First-principles data

1. CdI<sub>2</sub> (cadmium(II) iodide), point defect S<sub>I</sub> in a sheet, 7.14% S-doped, at an in-plane biaxial strain of +1%: PBEsol z<sub>max</sub> − z<sub>min</sub> of the atomic positions 3.461 angstrom, average distance from the dopant site to its 3 nearest neighbors 2.582 angstrom, per-atom area change ΔA/A<sub>0</sub> 0.000 %
2. AlB2-type tantalum diboride(11-20) surface in P6/mmm, #191, thickness t = 9.3 Å: rSCAN mean density of states in a window of roughly ±0.2 eV centred on E<sub>F</sub> 0.266 states/eV per atom
3. RuPt in P4/mmm, Ag substituting for Ru, under -1.6% of biaxial strain in the (001) plane, 1 in 16: PBEsol length of lattice vector a 2.656 angstrom, lattice parameter c 3.959 angstrom, average distance from the dopant site to its 12 nearest neighbors 2.750 angstrom, relative variation of the volume per atom 0.569 %
4. Na<sub>2</sub>Si<sub>2</sub>Se<sub>5</sub> in Cmcm, #63, neutral point defect V<sub>Si</sub> (site 1 of 2), 36-atom supercell, elemental reference states: PBEsol defect formation energy 2.9 eV
5. zinc-blende SiGe in F-43m, (110) surface, 15.8 Å film, hydrogen-capped: PBE+rVV10L (remark: doubtful: it includes the strain energy of another functional's geometry) excess energy per unit surface area vs. the bulk and free H<sub>2</sub> molecules 0.345 J/m2
6. PdSeO<sub>3</sub> (palladium selenite) in P2<sub>1</sub>/m, #11, free-standing 2D crystal, layer count 1: GLLB-SC conduction-band effective mass 3.06 mₑ
7. alpha-boron suboxide, point defect N<sub>O</sub>, N doping level: 25%: PBEsol (remark: doubtful: the moment doesn't fit the electron count, so bands are partly filled on this k-mesh) cell spin magnetic moment 0.899 Bohr magnetons, maximum atom-resolved spin moment 0.167 Bohr magnetons
8. LiC in Immm, #71, point defect Ca<sub>Li</sub>, substitution level 1/16: optB86b-vdW (remark: doubtful: it includes the strain energy of another functional's geometry) substitution energy E<sub>sub</sub> 0.9 eV
9. BaNa<sub>9</sub>(11-20) surface in P-6m2, #187, thickness t = 3.9 Å: PBE avg. NN distance r<sub>NN</sub> 3.485 angstrom, film thickness (nucleus to nucleus) 3.655 angstrom, minimum atomic pair distance r<sub>min</sub> 3.388 angstrom
10. C15 ZrCo2 in Fd-3m: WC mean density of states in a window of roughly ±0.4 eV centred on E<sub>F</sub> 1.273 states/eV per atom
11. BSbO<sub>4</sub>(100) surface in I-4, #82, thickness t = 4.8 Å: r2SCAN avg. NN distance r<sub>NN</sub> 1.498 angstrom, film thickness (nucleus to nucleus) 3.790 angstrom, minimum atomic pair distance r<sub>min</sub> 1.352 angstrom
12. WMoSe2Te2 in P-6m2, Bi substituting for Te, under +1.2% of biaxial strain in the (0001) plane, 25% Bi: PBE+D3(BJ) length of lattice vector a 3.416 angstrom, lattice parameter c 13.44 angstrom, average distance from the dopant site to its 3 nearest neighbors 2.948 angstrom, relative variation of the volume per atom 1.606 %
13. Ir2Ni, (0001) film, about 13 Å thick ({111} on the underlying cubic axes), with Pd for the outermost Ir: RPBE work function Φ 4.9 eV
14. SrPbCl4 in R-3m, (11-20) surface, 10.0 Å film: PBE0@PBE EA 2.1 eV
15. HfSiO<sub>4</sub> (hafnium orthosilicate) in I4<sub>1</sub>/amd, #141: PBEsol volume per atom 11 Å3/atom; vs expt.: volume 10.73 Å³/atom (diffraction)
16. Al<sub>6</sub>P<sub>2</sub>As<sub>3</sub>Sb in Cm, #8: r2SCAN volume per atom 23 Å3/atom
17. ordered Ta<sub>0.5</sub>Nb<sub>0.5</sub>Sb(010) surface in Imm2, #44, thickness t = 7.5 Å: PBE avg. NN distance r<sub>NN</sub> 2.780 angstrom, film thickness (nucleus to nucleus) 6.127 angstrom, minimum atomic pair distance r<sub>min</sub> 2.647 angstrom
18. Pt<sub>5</sub>SSe<sub>5</sub>Te<sub>4</sub> in Cm, #8, point defect Sb<sub>Pt</sub> (next to 2 Se and 4 Te), Sb doping level: 20%: PBE+D3(BJ) length of lattice vector a 34.33 angstrom, b lattice parameter 3.887 angstrom, lattice parameter c 5.080 angstrom, average distance from the dopant site to its 6 nearest neighbors 2.950 angstrom, relative variation of the volume per atom 5.963 %
19. K<sub>2</sub>NaCoF<sub>6</sub> in F-43m, #216: PBE+U (remark: doubtful) mean density of states in a window of roughly ±0.4 eV centred on E<sub>F</sub> 0.383 states/eV per atom, spin polarisation near the Fermi level -100 %
20. PbSnTe2 in P4/mmm, (110) surface, 13.0 Å film: HSE06@PBE computed E<sub>gap</sub> 1.1 eV
21. AlGaPAs in Pm, #6: GFN1-xTB (tight binding) volume per atom 22 Å3/atom
22. hexagonal Na3P in P63/mmc, (0001) surface, 13.3 Å film: MACE-MPA-0 (machine-learned potential) surface energy γ 0.3 J/m2
23. Sc5AlN6 in C2/m, (100) surface, 13.4 Å film: PBE avg. NN distance r<sub>NN</sub> 2.161 angstrom, film thickness (nucleus to nucleus) 11.02 angstrom, minimum atomic pair distance r<sub>min</sub> 2.102 angstrom
24. Bi<sub>4</sub>O<sub>4</sub>TeSe in Cmmm, #65: r2SCAN ΔH<sub>f</sub> -1.0 eV/atom